Computed values

Calculations on B19 MoIr in Pmma with PW91+SOC yield a theoretical electronic band gap of 0.00 eV. As measured, it has a band gap of 0 eV (a metal, no gap). With PW91, we obtain for δ-Al₃Ni₂ (uniaxial ε_[0001] = +3%, ε⊥ = 0) a theoretical electronic band gap of 0.00 eV. Calculations on zinc blende ZnSe (+2% isotropic strain within the (110) plane) with DFT (LDA) yield a theoretical electronic band gap of 1.11 eV. Experiment gives ZnSe (F-43m) a band gap of 2.7 eV (p-type). With DFT-HSE06, we obtain for NaAsCO in R3m a theoretical electronic band gap of 3.65 eV. With DFT-PBEsol, we obtain for B2 TaW a theoretical electronic band gap of 0.00 eV. Calculations on NbWC in Pmn2₁ (same cell size and shape as VWC) with revPBE yield a theoretical electronic band gap of 0.00 eV. With HSE06@PBE, we obtain for zincite (ZnO) (uniaxial strain ε = +2% along [0001]) a theoretical electronic band gap of 2.52 eV. Experimentally, unstrained ZnO (P63mc) has a band gap of 3.4 eV (0 K). With DFT-PBEsol, we obtain for zinc blende AlAs (-1.6% isotropic strain within the (110) plane) a theoretical electronic band gap of 1.12 eV. When unstrained AlAs (F-43m) is measured, the band gap is 2.16 eV. Calculations on B3 BeTe with DFT (LDA) yield a theoretical electronic band gap of 1.79 eV. When it is measured, the band gap is 2.7 eV (zincblende). Calculations on YTlSe2 in R-3m with DFT-HSE06 yield a theoretical electronic band gap of 1.83 eV. With DFT-PBEsol, we obtain for Ca₄S₃O in Pm3̄m a theoretical electronic band gap of 2.11 eV. Calculations on rock salt PbS with HSE06@PBE yield a theoretical electronic band gap of 0.66 eV. Experimentally, PbS (Fm-3m) has a band gap of 0.4 eV (galena). Calculations on Na₄Mg₃ZnAs₄ in I4̄2m with PBE0@PBE yield a theoretical electronic band gap of 2.14 eV. Calculations on ordered Si₀.₅Sn₀.₅ in P6̄m2 (-1.6% isotropic strain within the (0001) plane) with DFT-r2SCAN yield a theoretical electronic band gap of 0.31 eV. Calculations on 3C-SiC in F-43m (+3% biaxial strain in the (110) plane) with HSE06@PBE yield a theoretical electronic band gap of 2.04 eV. In the lab, unstrained SiC (3C, F-43m) shows a band gap of 2.36 eV (approximate). Calculations on CdZnS2 in P3m1 with DFT-HSE06 yield a theoretical electronic band gap of 2.57 eV. Calculations on wurtzite BN (-1% isotropic strain within the (101̄0) plane) with non-SCC DFTB (tight binding) yield a theoretical electronic band gap of 8.75 eV. As measured, unstrained BN (phase not stated) has a band gap of 5.9 eV (298 K). Calculations on NbV in Pm3̄m with revPBE yield a theoretical electronic band gap of 0.00 eV. Calculations on HfSiC₂ in P3m1 with rSCAN yield a theoretical electronic band gap of 1.53 eV. Calculations on antifluorite Li2Se in Fm-3m (+0.8% uniaxial strain along [001]) with HSE06@PBE yield a theoretical electronic band gap of 3.76 eV. Calculations on MgCu2-type BaRh₂ (same cell size and shape as SrRh₂) with DFT-r2SCAN yield a theoretical electronic band gap of 0.00 eV. Experiment gives unstrained BaRh2 (C15, Fd-3m) a band gap of 0 eV (a metal, no gap). With PBE0@PBE, we obtain for ordered Mg₀.₅Zn₀.₅Se in P4̄m2 a theoretical electronic band gap of 3.53 eV. Calculations on half-Heusler ScAuSn in F4̄3m with GW (G0W0@PBE) yield a theoretical electronic band gap of 0.17 eV. With DFT-PBEsol, we obtain for NbC in Pm3̄m a theoretical electronic band gap of 0.00 eV. Experiment gives NbC (Fm-3m) a band gap of 0 eV (a metal, no gap). With GW (G0W0@PBEsol), we obtain for Ga₂AlP₂As in I4̄m2 a theoretical electronic band gap of 2.00 eV. Calculations on hexagonal LiO in P6₃/mmc (+1.5% isotropic strain within the (112̄0) plane) with HSE06@PBE yield a theoretical electronic band gap of 4.31 eV. As measured, unstrained LiO (P63/mmc) has an optical gap of 3.0 eV (powder, 295 K, UV/Vis diffuse reflectance). Calculations on rock-salt BaTe in Fm-3m (+2% biaxial strain in the (001) plane) with GW (G0W0@PBEsol) yield a theoretical electronic band gap of 2.48 eV. Calculations on B3 AlP (uniaxial ε_[111] = +2%, ε⊥ = 0) with GW (G0W0@PBE) yield a theoretical electronic band gap of 2.30 eV. In experiments on unstrained AlP (F-43m), the band gap is 2.45 eV (300 K, indirect). Calculations on tetragonal KHF₂ with HSE06@PBE yield a theoretical electronic band gap of 9.41 eV. With GLLB-SC, we obtain for zinc blende CdSe in F4̄3m (+1% isotropic strain within the (001) plane) a theoretical electronic band gap of 1.37 eV. Measurements on unstrained CdSe (zincblende, F-43m) find a band gap of 1.7 eV (300 K). Calculations on Ag2CuIn in I-4m2 with DFT-r2SCAN yield a theoretical electronic band gap of 0.00 eV. Calculations on Al2PAs in P3m1 with DFT-PBEsol yield a theoretical electronic band gap of 1.59 eV.